Simulation summary

hexagonal ZnTe (#186) / SevenNet-l3i5 (machine-learned potential) / average volume per atom 29.7 Å³ per atom; vs measured: volume = 27.59 Å³/atom (diffraction)
Bi<sub>3</sub>SbPO<sub>4</sub>Cl (#8) / CHGNet 0.3.0 (machine-learned potential) / average volume per atom 19.9 Å³ per atom